Benchmark for C14H8Ag2N8 (P-1)

Volume. Calculations give 10.82 Å³/atom with r2SCAN+rVV10. Experiment gives 11.72 Å³/atom (293 K, diffraction).